Simulation summary

PBEsol gives Ti3N (P6322) a cell volume per atom of 13.5 Å³ per atom. AM05 predicts that AuRh2Mg3 (Cmmm, #65) has a cell volume per atom of 15.3 Å³ per atom. SCAN predicts that WPd6Zn (P4/mmm) (remark: doubtful: it includes the strain energy of another functional's geometry) has a formation enthalpy of -0.22 eV atom⁻¹. HSE06 predicts that Ga2Ti6As (P-62m, #189) (remark: doubtful: it includes the strain energy of another functional's geometry) has a formation enthalpy of -0.62 eV atom⁻¹. PBEsol predicts that Cu3K2CsAs2 (R-3m, #166) (remark: without LO-TO splitting) has a highest phonon wavenumber at q = 0 (without LO–TO splitting) of 293 1/cm. rev-vdW-DF2 predicts that IrKSe2 (R3m, #160) has a bulk modulus of 60 GPa. SCAN+rVV10 gives BaAg2SnS2Te2 (C2) a calculated energy band gap of 0.67 eV. r2SCANh gives ordered Zr0.75Ti0.25S2 (R-3m, #166) a calculated energy band gap of 0.89 eV. PBEsol gives AuPd2Ca3 (P4/mmm, #123) (remark: without LO-TO splitting) a highest phonon wavenumber at q = 0 (without LO–TO splitting) of 232 1/cm. r2SCAN predicts that AuNbHf2 (P4/mmm, #123) has a cell parameter a of 3.411 angstrom, a c of 6.698 angstrom, a volumetric mass density of 13.78 g/cm^3, a mean nearest-neighbour distance of 2.926 angstrom and an average bond length from Hf to its 14 closest atoms of 3.131 angstrom. PBEsol gives Ga2CuAuO4 (P-6m2, #187) (pressure: 4 GPa) a cell volume per atom of 11.2 Å³ per atom. PBEsol gives IrVO4 (Cmmm, #65) a N(E) within ~0.2 eV of EF of 0.576 states/eV per atom, a DOS spin polarization near EF of 45.63 %, an arithmetic mean of the Voigt and Reuss shear moduli of 92.19 GPa, an aggregate Young's modulus Y (VRH) of 248.8 GPa, a highest spin moment of any atom of 0.575 μ_B and a ν_VRH of 0.349. r2SCAN gives AlPt2MgCd (I-4m2, #119) a volumetric mass density of 10.19 g/cm^3, a mean nearest-neighbour distance of 2.651 angstrom, a cell parameter a of 3.912 angstrom, a c of 11.79 angstrom and an avg. NN distance at the Cd site (16 neighbors) of 3.300 angstrom. sX-LDA gives Nb2O5 (Fdd2, #43) a calculated energy band gap of 5.32 eV. In the lab, Nb2O5 (phase not stated) shows a band gap of 3.49 eV. r2SCAN gives RaLi4Sb2 (R-3m, #166) a cell volume per atom of 25.8 Å³ per atom. PBEsol predicts that Ga2In2Ba (I4/mmm, #139) has a N(E) within ~0.2 eV of EF of 0.244 states/eV per atom, an arithmetic mean of the Voigt and Reuss shear moduli of 30.13 GPa, an aggregate Young's modulus Y (VRH) of 74.70 GPa, an elastic constant C11 of 75.59 GPa, an elastic constant C12 of 33.89 GPa and an elastic constant C13 of 31.25 GPa. PET-OMat-S (machine-learned potential) predicts that TaBaN2 (R-3m, #166) has a cell volume per atom of 14.8 Å³ per atom. SCAN+rVV10 gives RhClIBr (C2, #5) a formation enthalpy of -0.77 eV atom⁻¹. PET-OMAD-S (machine-learned potential) gives BaAlAgGe2 (I-4m2) a softest optical mode frequency at q = 0 (negative if unstable) of -45.36 1/cm. MACE-MPA-0 (machine-learned potential) predicts that Al5CuRu4 (P-6m2, #187) has an elastic constant C44 of 85.32 GPa, a ν_VRH of 0.296, a polycrystalline longitudinal sound velocity of 5.942 km/s, an aggregate shear-wave velocity VS of 3.200 km/s and a Debye temperature ΘD from the average sound velocity of 442.6 K. rev-vdW-DF2 gives rock-salt ZrC (Fm-3m) (+1% uniaxial strain along [111]) a calculated energy band gap of 0.00 eV. PBEsol gives EuGe2-type BaSi2 a cell volume per atom of 24.5 Å³ per atom. In the lab, it shows a volume of 25.20 Å³/atom (diffraction). PET-OMat-S (machine-learned potential) predicts that Au3Cs3P2 (R-3m, #166) has a formation enthalpy of -0.55 eV atom⁻¹. LDA gives AlGa2PSb2 (I-4m2, #119) a N(E) within ~0.2 eV of EF of 0.367 states/eV per atom. MACE-MPA-0+D3(BJ) (machine-learned potential) predicts that Sc2AsPS8 (P1, #1) has an arithmetic mean of the Voigt and Reuss shear moduli of 14.94 GPa, an aggregate Young's modulus Y (VRH) of 38.47 GPa, a maximum zone-centre vibrational frequency of the computational cell of 563.4 1/cm, a mixing enthalpy with respect to P-1 ScPS4 and P-1 ScAsS4 of 4.089 meV atom⁻¹ and a ν_VRH of 0.287. rSCAN predicts that ZnRuK2C6N6 (Fm-3m, #225) (remark: doubtful: it includes the strain energy of another functional's geometry) has a formation enthalpy of -0.22 eV atom⁻¹. PET-OMat-S (machine-learned potential) gives Ga3Al2AsBi4 (Imm2) a formation enthalpy of 0.01 eV atom⁻¹. PBEsol gives Pd10TaHf (C2/m, #12) (remark: without LO-TO splitting) a highest phonon wavenumber at q = 0 (without LO–TO splitting) of 225 1/cm. HSE06+D3(BJ) predicts that PbS2 (P63mc, #186) has a calculated direct gap Eg,dir of 1.027 eV. GW (G0W0 from r2SCAN) gives CdZn2Se3 (P3m1) (at 3 GPa) a calculated direct gap Eg,dir of 2.110 eV. r2SCAN+D3(BJ) gives MgCaLi2BrCl5 (P1, #1) (remark: doubtful) a conduction-band effective mass of 1.24 m₀. AM05 predicts that Li3Ti3Ir3Sn2Si (Imm2) (remark: doubtful) has a conduction-band effective mass of 0.89 m₀.